Formula	Symmetry	System	Theory	Remark	Result	experiment
tetragonal perovskite BaTiO3	-	under biaxial strain of +2% in the (110) plane	MACE-MPA-0+D3(BJ) (machine-learned potential)	-	volume 13.4 Å³/atom	unstrained BaTiO3 (P4mm): volume 12.86 Å³/atom (diffraction)
rhombohedral ordered PtGe0.25Si0.75	No. 160	-	MACE-MPA-0 (machine-learned potential)	without LO-TO splitting	highest zone-center phonon 303 cm-1	-
trigonal LaYO3	No. 156	external pressure of 5 GPa	PET-MAD-S 1.6 (machine-learned potential)	-	volume 14.4 Å³/atom	-
trigonal CuGaOSe	No. 156	-	SCAN	-	density of states within about 0.2 eV of the Fermi level 0.372 states/eV per atom	-
TaW	Cmmm	-1.5% uniaxial strain along [010]	r2SCAN	-	lattice constant a 3.242 Å; lattice constant b 4.546 Å; lattice constant c 4.557 Å; density 18.04 g/cm³; mean distance to the nearest neighbour 2.792 Å; shortest distance from W to its first shell of neighbours 2.792 Å	-
La3SiI5	P-1	-	PET-OMAD-S (machine-learned potential)	-	formation energy -1.30 eV/atom	-
zinc-blende AlP	F-43m	-	GFN1-xTB (tight binding)	-	Vickers hardness (empirical estimate) 5.721 GPa; longitudinal speed of sound in a polycrystal 7.316 km/s; transverse speed of sound in a polycrystal 4.114 km/s; elastic Debye temperature 490.2 K	Vickers hardness 9.4 GPa (zincblende), Debye temperature 687 K (300 K)
tetragonal Be3CoO4	No. 121	-	r2SCAN+rVV10	without LO-TO splitting	highest zone-center phonon 783 cm-1	-
tetragonal NaNdO2	No. 141	same cell size and shape as NaGdO2	HSEsol	-	largest spin moment on one atom 2.825 μB	-
monoclinic Ta3VO10	No. 6	external pressure of 6 GPa	LDA	doubtful	electron effective mass 1.38 m_e	-
trigonal PtS2	No. 164	[1-100] axis strained uniaxially by +0.8%	PBE+D3(BJ)	-	mean transverse strain -0.357 %	-
rhombohedral Zr4Pt3NiGe4	No. 160	-	MACE-MPA-0 (machine-learned potential)	-	elastic constant C44 53.50 GPa; Poisson's ratio (Hill average) 0.343; longitudinal speed of sound in a polycrystal 5.060 km/s; transverse speed of sound in a polycrystal 2.472 km/s; elastic Debye temperature 308.8 K	-
rhombohedral Pb6SnS7	No. 148	-	PW91	doubtful: it includes the strain energy of another functional's geometry	formation energy -0.54 eV/atom	-
trigonal MgZn2S3	No. 156	-	PBEsol+D3	-	electron effective mass 0.19 m_e	-
tetragonal CdInGaSe4	No. 82	under biaxial strain of -1.5% in the (110) plane	PBEsol	-	electron effective mass 0.10 m_e	-
rhombohedral MgHfO3	No. 148	-	MACE-MPA-0 (machine-learned potential)	-	elastic constant C44 65.53 GPa; Poisson's ratio (Hill average) 0.281; longitudinal speed of sound in a polycrystal 5.850 km/s; transverse speed of sound in a polycrystal 3.230 km/s; elastic Debye temperature 470.6 K	-